Simulation summary

According to HSE03, Li3AgCl3Br [I4mm, no. 107] has a calculated smallest direct gap of 4.553 eV.
According to DFT-LDA, Bi3AsSe6 [Cm, no. 8] has a calculated smallest direct gap of 0.255 eV.
At the HSE06@PBE level, a sheet of SnGeSb4Te8 [Cm, no. 8] (1 layer) shows a calculated smallest direct gap of 0.644 eV.
At the PBE0@PBE level, the (110) surface of zinc-blende CdSe (12.9 Å film) shows a calculated smallest direct gap of 2.649 eV. As measured, bulk CdSe (sphalerite, F-43m) has a band gap of 1.7 eV (300 K, direct).
According to r2SCAN meta-GGA, a sheet of 2H beta-GaSe (2 layers) has a calculated smallest direct gap of 2.032 eV. In experiments on bulk GaSe (P63/mmc), the smallest direct gap is 1.97 eV (powder, diffuse reflectance).
At the HSE06@PBE level, BiSb3Se3Te3 [Cm, no. 8] shows a calculated smallest direct gap of 0.298 eV.
According to DFT-LDA, the (11-20) surface of YSc2AlN4 [R3m, no. 160] (6.3 Å film) has a calculated smallest direct gap of 1.448 eV.
According to vdW-DF2, the (100) surface of In2GaAs2Sb [Imm2] (4.3 Å film) has a calculated smallest direct gap of 1.567 eV.
According to HSE06 hybrid DFT, the (001) surface of ordered Sn0.5Ge0.5O2 [P2/c, no. 13] (10.1 Å film) has a calculated smallest direct gap of 2.231 eV.
At the PBE0@PBE level, the (110) surface of BNbO4 [I41/amd] (4.4 Å film) shows a calculated smallest direct gap of 5.243 eV.
At the HSE06@PBE level, the (100) surface of CsO3Cl [Pmn21] (13.1 Å film) shows a calculated smallest direct gap of 6.777 eV.
At the HSE06@PBE level, the (100) surface of ordered InSe0.5S0.5 [Pmn2_1, no. 31] (8.1 Å film) shows a calculated smallest direct gap of 1.798 eV.
According to PBE0@PBE, the (100) surface of BAlN2 [Pmn2_1, no. 31] (4.2 Å film) has a calculated smallest direct gap of 4.331 eV.
At the HSE06 hybrid DFT level, a sheet of MgAl2H8 [P-3m1] (2 layers) shows a calculated smallest direct gap of 6.166 eV.
According to HSE06 hybrid DFT, a sheet of BiSbTe3 [C2/m] (1 layer) has a calculated smallest direct gap of 1.365 eV.
According to HSE06@PBE, the (010) surface of ordered In0.4Ga0.6P [Cm, no. 8] (6.0 Å film) has a calculated smallest direct gap of 1.609 eV. When In0.4Ga0.6P (alloy, F-43m) is measured, the optical gap is 1.85 eV (approximate, 3.5-4 nm film made by ion implantation on GaP(111), optical absorption).
According to HSE06@PBE, the (11-20) surface of KAsF6 [R-3, no. 148] (11.1 Å film) has a calculated smallest direct gap of 7.986 eV.
At the PBE+D3(BJ) level, a sheet of In3GaSe4 [Pm] (2 layers) shows a calculated smallest direct gap of 1.143 eV.
According to HSEsol, LiNbO3 [C2/c] has a calculated smallest direct gap of 5.194 eV. In the lab, LiNbO3 (R3c) shows a smallest direct gap of 4.0 eV (single crystal, 298 K, direct transition).
At the r2SCAN meta-GGA level, the (001) surface of MgTe [Fm-3m, no. 225] (14.9 Å film) shows a calculated smallest direct gap of 1.449 eV. As measured, bulk MgTe (F-43m) has a band gap of 3.6 eV.
At the PBE0@PBE level, a sheet of ordered W0.5Mo0.5S2 [Pmma, no. 51] (1 layer) shows a calculated smallest direct gap of 2.999 eV. In the lab, bulk W0.5Mo0.5S2 (alloy, 2H, P63/mmc) shows a smallest direct gap of 1.94 eV (80 K, reflectance spectroscopy).
At the HSE06 hybrid DFT level, the (100) surface of ordered AlAs0.8Sb0.2 [I-4m2, no. 119] (6.1 Å film) shows a calculated smallest direct gap of 0.867 eV.
At the DFT (PBE) level, antifluorite K2O [Fm-3m] shows a calculated smallest direct gap of 2.411 eV.
According to HSE06@PBE, the (001) surface of AgReO4 [I4_1/a, no. 88] (11.3 Å film) has a calculated smallest direct gap of 3.924 eV.